Simulation summary

SevenNet-l3i5 (machine-learned potential) gives orthorhombic MnMo₅Nb₆ (Immm, #71) a volume of 16.7 Å³ per atom.
r2SCAN gives TaRuCuPt3 (R3m) a volume of 15.2 Å³ per atom.
HSE06 gives tetragonal AuNa₃O₂ (P4₂/mnm, #136) a volume of 18.0 Å³ per atom. In experiments on it, the volume is 17.97 Å³/atom (diffraction).
r2SCAN+rVV10 gives LaAgInGa (F-43m) a volume of 22.8 Å³ per atom.